Calculated properties

crystal, space group, case, functional, volume [Å³/atom], measured
ClNPd2, No. 77, -, PET-MAD-S 1.6 (machine-learned potential), 19.1, -
Ge2Ru2Th, No. 139, -, DFT-LDA, 17.6, -
germanium monohydride (GeH), No. 131, -, DFT (PBE), 12.2, -
ordered Mg0.25Hg0.75Se0.5Te0.5, No. 156, -, DFT (PBEsol), 31.3, -
Ge2N4Si, No. 122, -, DFT (PBEsol), 10.7, -
GaN3Y2, No. 164, pressurized to 10 GPa, DFT (PBEsol), 12.0, -
CaGaPt, No. 62, uniaxial strain ∥ [100]: -1%, PET-OMat-S (machine-learned potential), 20.3, unstrained CaGaPt (Pnma): volume 20.14 Å³/atom (diffraction)
Sc2Fe12GaGe11, P-6m2, -, DFT (PBE), 13.7, -